Calculated properties

Formula  Symmetry  System  experiment  Theory  Remark  Highest zone-center phonon [cm-1]
Ba3STe2  P-3m1  -  -  DFT-LDA  without LO-TO splitting  188
titanium zirconium nitride Ti₄ZrN₄  I4/m  -  -  r2SCAN meta-GGA  without LO-TO splitting  567
CN  Pnnm  ε = +1% along [010], all other strain components zero  unstrained CN (Pbca): highest zone-centre phonon 2340 cm⁻¹ (20 K, Raman spectroscopy)  DFT (PBEsol)  without LO-TO splitting  1324
Ga3GeCN3  Pm  at 1.5 GPa  -  DFT (PBEsol)  without LO-TO splitting  743
V₅Mg intermetallic  Cmmm  -  -  DFT (PBEsol)  without LO-TO splitting  379
nickel zirconium oxide NiZrO₃  R3̄  -  -  r2SCAN meta-GGA  without LO-TO splitting  661
Cu₂CdSnS₂Se₂  Fmm2  -  -  PET-MAD-S 1.6 (machine-learned potential)  without LO-TO splitting  301
LaZn  Pm-3m  on the lattice of LuZn  -  PBEsol+SOC  without LO-TO splitting  178
LaPtNiZn intermetallic  R3m  -  -  r2SCAN meta-GGA  doubtful: differences from other cells or methods may come from unequal k-meshes, smearings or other settings; without LO-TO splitting  225
hafnium silver sulfide HfAg₃S₄  P4̄3m  -  -  vdW-DF2  without LO-TO splitting  335
α-BaZrP₂O₈  -  -  -  DFT (PBEsol)  without LO-TO splitting  1168
lanthanum gold sulfide LaAuS₂  Pmma  -  -  MACE-MPA-0 (machine-learned potential)  without LO-TO splitting  342